Computed values

Formula  Space group  Case  Theory  Remark  Volume [Å³/atom]  measured
C$_3$HfVW  No. 164  -  PET-OMAD-S (machine-learned potential)  -  10.3  -
Li$_2$NaO$_6$V$_3$  No. 8  -  DFT-PBEsol  -  8.6  -
MgRh$_6$Si$_4$  No. 187  -  SOGGA  -  13.8  -
LuHf2NbO8  I-4  -  MACE-MPA-0 (machine-learned potential)  -  11.6  -
silver aluminum telluride  No. 84  -  DFT-PBEsol  -  33.2  AgAlTe2 (I-42d): volume = 29.31 Å³/atom (diffraction)
CuNb$_2$OS$_5$  No. 1  -  HSE12s  -  21.5  -
infinite-layer LaNiO$_2$  -  biaxially strained by -1.6% in the (001) plane  DFT-HSE06  doubtful  12.8  -
Ge$_3$Si$_6$Sn  No. 44  biaxially strained by -3% in the (100) plane  DFT-PBEsol  -  21.2  -
Ca$_6$GaInO$_2$  No. 225  -  HSE12s  -  22.6  -
Cu$_2$Ta  No. 194  -  DFT-PBEsol  -  13.6  -
AuCa$_4$Cu$_3$Ga$_2$  No. 8  -  DFT-HSE06  -  21.9  -
C49 zirconium disilicide  -  -  HISS  -  16.4  volume = 16.71 Å³/atom (diffraction)
In2B3Sb5  R3m  -  DFT-r2SCAN  -  24.4  -
Al$_2$Cu$_2$IrPtTi$_2$  No. 115  -  SevenNet-0 (machine-learned potential)  doubtful: it relaxed to a cell whose proportions differ from the given one's by over 8%  14.2  -
MgP4  P21/c  -  DFT-PBEsol  -  19.3  volume = 19.46 Å³/atom (diffraction)
Ti3ReNi2  P4/mmm  +3% uniaxial strain along [100]  DFT-PBEsol  -  13.8  -
OSe$_3$Sr$_4$  No. 47  -  DFT-PBEsol  -  26.6  -
BaZrTe3  Cmmm  -  DFT-HSE06  -  36.0  -
Ag4Ge2TeS5  Cm  -  MACE-MPA-0 (machine-learned potential)  -  24.6  -
Cu2HgSnTe2Se2  Fmm2  -  HISS  -  27.3  -
CuNbO$_3$  No. 12  biaxially strained by +1.6% in the (001) plane  DFT-PBEsol  -  14.2  unstrained CuNbO3 (C2/m): volume = 13.54 Å³/atom (diffraction)
HfPd$_3$  No. 221  -  PET-OMAD-S (machine-learned potential)  -  15.5  HfPd3 (P63/mmc): volume = 15.57 Å³/atom (diffraction)
lanthanum sulfide  No. 62  -  DFT-r2SCAN  -  25.3  volume = 25.78 Å³/atom (diffraction)
CsP$_2$RbZn$_2$  No. 164  -  r2SCAN+rVV10  -  26.7  -